Simulation summary

With CHGNet 0.3.0 (machine-learned potential), we obtain for YMoO3 in Pnma (+2.4% uniaxial deformation along [001]) (remark: not the ground state) an average volume per atom of 13.1 Å³ per atom.
Calculations on tetragonal InTe with DFT (LDA) yield an average volume per atom of 30.1 Å³ per atom. When InTe (Fm-3m) is measured, the volume is 29.22 Å³/atom (diffraction).
Calculations on LiZrSe2 in P-3m1 (-0.75% uniaxial deformation along [0001]) with r2SCAN+SOC yield an average volume per atom of 20.1 Å³ per atom.
Calculations on MgZn2Se2Te in Cm with DFT-r2SCAN yield an average volume per atom of 25.9 Å³ per atom.
With DFT-PBEsol, we obtain for GaBP2 in P-4m2 an average volume per atom of 15.5 Å³ per atom.
With HSE06+D3(BJ), we obtain for CuAlSe2 in Pm (at a pressure of 0.5 GPa) an average volume per atom of 19.6 Å³ per atom. As measured, CuAlSe2 (I-42d) at ambient pressure has a volume of 21.54 Å³/atom (diffraction).
With HISS, we obtain for PtGe2 in Pnnm ((001) plane strained biaxially by -1%) an average volume per atom of 17.1 Å³ per atom. As measured, unstrained PtGe2 (Pnnm) has a volume of 17.39 Å³/atom (diffraction).
With PET-MAD-S 1.6+D3(BJ) (machine-learned potential), we obtain for CaZn2S2Te in P3m1 an average volume per atom of 25.8 Å³ per atom.
Calculations on Sc4AlIn3O12 in P-1 with DFT-r2SCAN yield an average volume per atom of 11.3 Å³ per atom.
Calculations on Li2Hg2PSb in R3m (-1% uniaxial deformation along [1-100]) with DFT-PBEsol yield an average volume per atom of 21.3 Å³ per atom.
With DFT-r2SCAN, we obtain for Ti2Al in P63/mmc an average volume per atom of 16.5 Å³ per atom.
With HISS, we obtain for Ba2SrRuO6 in I4/m (remark: not the ground state) an average volume per atom of 15.2 Å³ per atom.